Calculated properties

Task: estimate the HSE06 hybrid DFT result for GaAl2N3 [Cm].
Answer: calculated electronic band gap 4.7 eV
In the lab, GaAl2N3 (alloy, P63mc) shows a band gap of 4.87 eV (film, optical transmittance and reflectance).

Q: What does HSE06 hybrid DFT give for Cl6 Rb3 Sc1 [#225]?
A: The calculated electronic band gap is 5.7 eV.